DFT results

DFT-PBEsol gives RuCo4NiGa2 (R-3m) a magnetization M of 0.85 Bohr magnetons per atom.
DFT-HSE06 predicts that UCuP2 (P4/nmm) has a magnetization M of 0.52 Bohr magnetons per atom. When UCuP2 (I4/mmm) is measured, the net moment is 0.245 μB/atom (by magnetic measurements, on a single crystal).
mBEEF predicts that EuSrTi2O6 (I-42m) (at 4 GPa) has a magnetization M of 0.70 Bohr magnetons per atom.
BEEF-vdW gives Ir7Ni3 (C2/m) (+0.75% biaxial strain in the (001) plane) (remark: doubtful) a magnetization M of 0.24 Bohr magnetons per atom.